Calculated properties

- Ti3Ta3C4N2 (space group P4mm), neutral C vacancy (site 3 of 4), 48-atom cell: DFT (LDA) density of states within about 0.4 eV of the Fermi level 0.374 states/eV per atom
- rhombohedral magnesium germanium nitride (space group R-3m), nitrogen-site carbon, 1 out of 14: DFT-r2SCAN calculated widest gap near the Fermi level 2.016 eV [experiment: MgGeN2 (Pna21): band gap 4.28 eV (film, optical transmittance)]
- CrO3 (space group Ama2): r2SCAN+rVV10 lattice constant a 5.684 Å, lattice constant b 8.256 Å, lattice constant c 4.683 Å [experiment: a = 5.743, b = 8.557, c = 4.789 Å (diffraction, on the paper's own axes)]
- trigonal SnHfS4 (space group P-3m1), tin-site bismuth, 1 out of 4: PET-OMat-S+D3(BJ) (machine-learned potential) substitution energy 1.36 eV
- Sc4InN5 (space group Immm), (010) surface, 9.0 Å film: DFT-HSE06 calculated smallest direct gap 1.885 eV
- rhombohedral NiCoSi4 (space group R-3m), nickel-site copper, 1 out of 4: DFT (LDA) density of states within about 0.4 eV of the Fermi level 0.203 states/eV per atom
- Cu2ZrP2 (space group P-3m1): DFT-PBEsol volume 15.0 Å³ per atom
- 2H-vanadium disulfide: PET-OMat-S (machine-learned potential) (remark: doubtful: it includes the strain energy of another functional's geometry) formation energy -0.86 eV per atom
- orthorhombic Nb3AsP2 (space group Imm2), arsenic-site lead (site 2 of 2), 16.7% Pb doping: DFT-r2SCAN lattice constant a 3.407 Å, lattice constant b 10.19 Å, lattice constant c 11.55 Å, mean distance from the doped site to its 6 nearest neighbours 2.746 Å, change in volume per atom 1.557 %
- wurtzite CdTe (space group P63mc), (11-20) surface, 9.4 Å film: DFT-PBEsol electron affinity 3.95 eV [experiment: CdTe (F-43m): electron affinity 4.28 eV]
- Al3PAs2 (space group Cc), neutral P vacancy, 36-atom cell: DFT-PBEsol mean outward shift of the defect site's first shell of neighbours -0.239 Å, largest shift of a host atom 0.391 Å
- In2TeSe (space group R3m), sheet, 2 layers: PBE+D3(BJ) mean electron effective mass 0.14 electron masses
- (001)-oriented AlMoB MAB phase surface, 6.2 Å thick layer: DFT-PBEsol surface energy 3.06 J/m²
- rhombohedral ordered PbSe0.375S0.125Te0.5 (space group R-3m): DFT-PBEsol density 8.314 g/cm³, mean distance to the nearest neighbour 3.072 Å, lattice constant a 8.835 Å, lattice constant c 21.60 Å, mean distance from Se to its 6 nearest neighbours 3.055 Å, mean distance from S to its 6 nearest neighbours 3.011 Å
- tetragonal NbSb5O6 (space group I4/mmm): DFT-PBE (remark: doubtful: it includes the strain energy of another functional's geometry) energy of mixing from NbO and SbO in the Pm-3m structure 29.16 meV/atom
- trigonal NbZrHfN3 (space group P3m1): DFT-PBEsol bulk modulus 292 GPa
- monoclinic ordered HfSnS1.5Se2.5 (space group Pm), selenium-site tellurium (site 2 of 5), 1 out of 10: r2SCAN+D3(BJ) (remark: doubtful) substitution energy 0.68 eV
- monoclinic Ga3Se2S (space group Cm): PET-MAD-S 1.6+D3(BJ) (machine-learned potential) shear modulus (Hill average) 20.01 GPa, Young's modulus (Hill average) 50.25 GPa
- zinc-blende silicon carbide, silicon-site indium, 1 out of 16: PET-OMat-S (machine-learned potential) substitution energy 3.97 eV
- monoclinic IrNiPt6Si8 (space group Cm): revTPSS (remark: doubtful: it includes the strain energy of another functional's geometry) formation energy -0.70 eV per atom
- 3R-tungsten disulfide (space group R3m), freestanding sheet, number of layers: 3: PBE+D3(BJ) (remark: doubtful) electron affinity 3.89 eV
- rutile germania, oxygen-site chlorine, 1 out of 16: DFT-PBEsol calculated widest gap near the Fermi level 0.725 eV, calculated gap between filled and empty levels 0.000 eV [experiment: undoped GeO2 (rutile, P42/mnm): band gap 4.68 eV (10 K, optical absorption)]
- rhombohedral ordered MgSi0.5Ge0.5O3 (space group R3), silicon-site indium, 1 out of 4: DFT-r2SCAN calculated widest gap near the Fermi level 4.676 eV, calculated gap between filled and empty levels 0.000 eV
- rhombohedral ScYLa2O6 (space group R3): DFT-PBE formation energy -3.47 eV per atom
- Ti3V2Si3 (space group P63/mcm), W substituting for V, 1 in 8: DFT-PBE density of states within about 0.4 eV of the Fermi level 0.685 states/eV per atom
- perovskite potassium magnesium fluoride, potassium-site cesium, 1 out of 7: PBE+D3(BJ) (remark: doubtful: it includes the strain energy of another functional's geometry) substitution energy 0.62 eV
- dhcp Al (space group P63/mmc), B substituting for Al (site 1 of 2), under +2% of biaxial strain in the (0001) plane, 1 in 36: DFT-PBEsol density of states within about 0.4 eV of the Fermi level 0.411 states/eV per atom
- monoclinic BiAsSb2S6 (space group Cm): rVV10 volume 25.3 Å³ per atom
- Ba2SrCaTi4O12 (space group I4/mmm): DFT-r2SCAN (remark: doubtful: it includes the strain energy of another functional's geometry) formation energy -3.41 eV per atom
- (100)-oriented orthorhombic WHfO4 surface (space group Pmn2_1), 9.1 Å thick layer: DFT-r2SCAN (remark: doubtful: so small a gap may close between the k-points) calculated band gap 0.04 eV
- orthorhombic CrHf2N3 (space group Fmmm): DFT-PBEsol density of states within about 0.4 eV of the Fermi level 0.315 states/eV per atom, spin polarisation near the Fermi level 1.86 %, largest spin moment on one atom 2.555 μB
- (11-20)-oriented rhombohedral Ni2ScLuSb2 surface (space group R3m), 6.5 Å thick layer: DFT-PBE calculated band gap 0.00 eV